Crystal & Space group & Case & observed & Method & Remark & Result \\
\hline
BaRh₂Zn & R3̄m & - & - & LDA & - & N(E) within ~0.2 eV of EF 0.727 states/eV per atom; average Fermi velocity 2.019 10⁵ m/s \\
La₂PdCu & Fm3̄m & - & - & HSE06 & - & N(E) within ~0.2 eV of EF 0.721 states/eV per atom; G_Hill 18.67 GPa; Hill-averaged Young's modulus 50.84 GPa; C11 93.89 GPa; C12 44.84 GPa; C44 15.54 GPa \\
Ti₃Cr₂ & R3̄m & - & - & BEEF-vdW & - & N(E) within ~0.2 eV of EF 1.063 states/eV per atom; G_Hill 63.33 GPa; Hill-averaged Young's modulus 166.5 GPa; C11 236.8 GPa; C12 121.1 GPa; C13 94.56 GPa \\
TiAs & P6₃/mmc & under uniaxial strain of +4.5% in the [112̄0] direction, other dimensions fixed & - & PBEsol & - & N(E) within ~0.2 eV of EF 0.471 states/eV per atom; E(ε) − E(0) 19.92 meV atom⁻¹; σ_uniaxial (tensile > 0) 8.108 GPa \\
La₄SnSe₃ & I4/mmm & under uniaxial strain of +1.6% in the [100] direction, other dimensions fixed & - & HSE06 & - & N(E) within ~0.2 eV of EF 0.350 states/eV per atom; E(ε) − E(0) 3.505 meV atom⁻¹; σ_uniaxial (tensile > 0) 2.267 GPa \\
Ti₅HfSb₂ & P4̄m2 & - & - & LDA & doubtful: the average over energy may be far from the value at the Fermi level itself, and can even change the other way & N(E) within ~0.2 eV of EF 1.571 states/eV per atom \\
LaZnSi & I4₁md & - & - & HISS & - & N(E) within ~0.2 eV of EF 0.486 states/eV per atom; G_Hill 66.42 GPa; Hill-averaged Young's modulus 157.1 GPa; C11 154.6 GPa; C12 44.16 GPa; C13 38.82 GPa \\
Sc₂Se & P4/nmm & - & - & HSE03 & - & N(E) within ~0.2 eV of EF 0.583 states/eV per atom \\
MoRu₂Ni₂ & I4mm & - & - & LDA & - & N(E) within ~0.2 eV of EF 1.197 states/eV per atom \\
AgCuSi & F4̄3m & - & - & LDA & - & N(E) within ~0.2 eV of EF 0.364 states/eV per atom; average Fermi velocity 11.10 10⁵ m/s \\
Mo4Pt & R-3m & - & - & LDA & - & N(E) within ~0.2 eV of EF 0.845 states/eV per atom \\
NbTiGe & I4/mmm & lattice parameters set to NbNiGe values & - & r²SCAN & - & N(E) within ~0.2 eV of EF 0.721 states/eV per atom; orientationally averaged unscreened plasma frequency 3.897 eV; bare in-plane plasma frequency ωp,ab 4.055 eV; Drude plasma energy ħω_p along the c axis 3.559 eV; bulk resistivity × MFP, directional mean 11.87 10⁻¹⁶ Ω m²; resistivity–mean free path product in the basal plane 10.91 10⁻¹⁶ Ω m² \\
PdAl & P2₁3 & - & - & rSCAN & doubtful & N(E) within ~0.2 eV of EF 0.237 states/eV per atom \\
SbB4P3As2 & R3m & at 6 GPa & - & GFN1-xTB (tight binding) & - & N(E) within ~0.2 eV of EF 0.182 states/eV per atom \\
BaLaAuO₄ & I4mm & - & - & PBEsol & - & N(E) within ~0.2 eV of EF 0.381 states/eV per atom \\
Hf₃Ti₂In & Cmmm & pressure: 6 GPa & - & WC & - & N(E) within ~0.2 eV of EF 1.220 states/eV per atom \\
CaPdGa2Si & Imm2 & - & - & PBEsol & - & N(E) within ~0.2 eV of EF 0.311 states/eV per atom; G_Hill 37.62 GPa; Hill-averaged Young's modulus 98.93 GPa; orientationally averaged unscreened plasma frequency 4.962 eV; bulk resistivity × MFP, directional mean 15.79 10⁻¹⁶ Ω m²; isotropic Poisson ratio (VRH) 0.315 \\
AuPt2Zn & I-4m2 & - & - & BLYP & - & N(E) within ~0.2 eV of EF 0.549 states/eV per atom; average Fermi velocity 4.590 10⁵ m/s \\
BaAgGa₃ & I4mm & +2.4% biaxial strain parallel to (001) & - & optB88-vdW & doubtful & N(E) within ~0.2 eV of EF 0.483 states/eV per atom; E(ε) − E(0) 5.347 meV atom⁻¹ \\
Ru₃P₂ & P3̄m1 & - & - & HSE06 & - & N(E) within ~0.2 eV of EF 0.326 states/eV per atom; G_Hill 110.8 GPa; Hill-averaged Young's modulus 290.9 GPa; C11 417.9 GPa; C12 242.0 GPa; C13 175.4 GPa \\
NiAuCu₂ & R3m & - & - & AM05 & - & N(E) within ~0.2 eV of EF 0.596 states/eV per atom; average Fermi velocity 4.929 10⁵ m/s; spin polarisation near the Fermi level -19.05 %; highest spin magnetic moment among all atomic sites 0.196 Bohr magnetons \\
MoAs & Cmcm & - & - & AM05 & - & N(E) within ~0.2 eV of EF 0.879 states/eV per atom; average Fermi velocity 4.178 10⁵ m/s \\
PdGa & P2₁3 & lattice parameters set to PdAl values & - & TM & - & N(E) within ~0.2 eV of EF 0.267 states/eV per atom \\
LaTiPt₂Ga & I4̄m2 & - & - & MS-PBEl & - & N(E) within ~0.2 eV of EF 0.861 states/eV per atom \\
Ta3In3Al2 & P-62m & - & - & r²SCAN+SOC & - & N(E) within ~0.2 eV of EF 0.452 states/eV per atom \\
BaPdSnSi₂ & I4mm & - & - & WC & - & N(E) within ~0.2 eV of EF 0.362 states/eV per atom \\
cubic ReO₃ & - & ε_[111] = +1%, uniaxial & ReO3 (Pm-3m): plasma energy = 5.5 eV (by Drude analysis of optical data, on a bulk sample); unstrained ReO3 (Pm-3m): plasma energy = 5.5 eV & r²SCAN+D3(BJ)-ATM & - & N(E) within ~0.2 eV of EF 0.216 states/eV per atom; average Fermi velocity 8.863 10⁵ m/s; orientationally averaged unscreened plasma frequency 5.856 eV; bare in-plane plasma frequency ωp,ab 5.829 eV; Drude plasma energy ħω_p along the c axis 5.910 eV; bulk resistivity × MFP, directional mean 13.01 10⁻¹⁶ Ω m² \\
RuPdGa2 & Fm-3m & - & - & PBEsol & - & N(E) within ~0.2 eV of EF 0.433 states/eV per atom; average Fermi velocity 4.865 10⁵ m/s; G_Hill 58.94 GPa; Hill-averaged Young's modulus 160.7 GPa; C11 245.7 GPa; C12 171.4 GPa \\
Ta₇Pt & I4/mmm & - & - & BLYP & - & N(E) within ~0.2 eV of EF 0.741 states/eV per atom \\
ScRhZnAu & Pmmm & - & - & r²SCAN & - & N(E) within ~0.2 eV of EF 0.467 states/eV per atom; average Fermi velocity 5.073 10⁵ m/s; orientationally averaged unscreened plasma frequency 5.082 eV; bulk resistivity × MFP, directional mean 12.25 10⁻¹⁶ Ω m² \\
Pd₃Si₂ & P3̄m1 & - & - & PBEsol & - & N(E) within ~0.2 eV of EF 0.493 states/eV per atom; G_Hill 33.58 GPa; Hill-averaged Young's modulus 94.54 GPa; C11 236.4 GPa; C12 142.8 GPa; C13 143.9 GPa \\
CuZn₂Ge & Pmm2 & - & - & r²SCAN+SOC & - & N(E) within ~0.2 eV of EF 0.273 states/eV per atom; average Fermi velocity 9.637 10⁵ m/s \\